Crystal & Space group & Case & Theory & Remark & Result & experiment \\
\hline
La$_{2}$W$_{3}$O$_{12}$ & C2/c, #15 & Ru-for-W substitution (Ru$_{W}$) (4-fold site), sublattice concentration 1/6 & r2SCAN & - & energy of substitution 6.4 eV & - \\
Ti$_{4}$VGe$_{3}$ & I4/mcm, #140 & - & HSE12s & - & calculated energy band gap 0.0 eV & - \\
VSi$_{2}$O$_{6}$ & C2/c, #15 & (001) surface plane, thickness t = 5.0 Å & r2SCAN & - & average nearest-neighbor distance 1.670 angstrom; distance between the top and bottom atomic planes of the slab 4.580 angstrom; minimum atomic pair distance r$_{min}$ 1.635 angstrom & - \\
two-layer pseudowollastonite (CaSiO$_{3}$) & - & Ta-for-Ca substitution (Ta$_{Ca}$) (site 2 of 2), sublattice concentration 1/6 & r2SCAN & doubtful: two programs disagree under PBEsol & largest on-site spin moment 1.433 μB & - \\
Hf$_{4}$Pd & I4/mmm, #139 & Mo-for-Hf substitution (Mo$_{Hf}$) (13-fold site), sublattice concentration 1/20 & r2SCAN & - & energy of substitution 1.1 eV & - \\
Hf$_{2}$NbCN$_{2}$ & I4mm, #107 & Ta-for-Hf substitution (Ta$_{Hf}$) (next to 4 C and 2 N), sublattice concentration 1/10 & TM & doubtful: it includes the strain energy of another functional's geometry & energy of substitution 0.9 eV & - \\
WB$_{2}$ & R$\bar{3}$m, #166 & neutral O interstitial (O$_{i}$), supercell of 36 atoms & HSE06 & - & near-Fermi-level density of states (DOS, window half-width ≈ 0.4 eV) 0.146 states/eV per atom & - \\
ordered BaTe$_{0.5}$Se$_{0.5}$ & P4/mmm, #123 & - & MS-PBEl & - & formation energy referenced to the Pm$\bar{3}$m phases of BaTe and BaSe 31.96 meV atom⁻¹ & - \\
La$_{2}$Rh$_{3}$Ge & P6$_{3}$/mmc, #194 & Sb-for-Ge substitution (Sb$_{Ge}$), sublattice concentration 1/6 & r2SCAN+D3(BJ)-ATM & - & near-Fermi-level density of states (DOS, window half-width ≈ 0.4 eV) 0.641 states/eV per atom & - \\
In$_{2}$AlN$_{2}$As & Imm2, #44 & - & HSE06 & - & near-Fermi-level density of states (DOS, window half-width ≈ 0.2 eV) 0.017 states/eV per atom & - \\
TaS2 & R-3m & - & r2SCAN & - & near-Fermi-level density of states (DOS, window half-width ≈ 0.4 eV) 0.433 states/eV per atom & - \\
Ti$_{6}$Ga$_{2}$P & P$\bar{6}$2m, #189 & Ge-for-Ga substitution (Ge$_{Ga}$), sublattice concentration 1/6 & HSE06 & - & near-Fermi-level density of states (DOS, window half-width ≈ 0.4 eV) 0.538 states/eV per atom & - \\
Ca$_{5}$In & P4/mmm, #123 & - & PBEsol & - & near-Fermi-level density of states (DOS, window half-width ≈ 0.4 eV) 0.989 states/eV per atom & - \\
gamma-InSe & - & free-standing 2D crystal, layer count 2 & LDA & - & calculated smallest direct gap 0.975 eV & bulk InSe (rhombohedral, R3m): smallest direct gap = 1.35 eV \\
Rb$_{2}$AgPS$_{4}$ & P$\bar{1}$, #2 & - & HSEsol & - & calculated smallest direct gap 3.393 eV & band gap = 2.6 eV (298 K, diffuse reflectance) \\
Ta$_{3}$AlB$_{8}$ & P6/mmm, #191 & neutral Ta antisite on the Al site (Ta$_{Al}$), supercell of 48 atoms & PBEsol & - & near-Fermi-level density of states (DOS, window half-width ≈ 0.4 eV) 0.265 states/eV per atom & - \\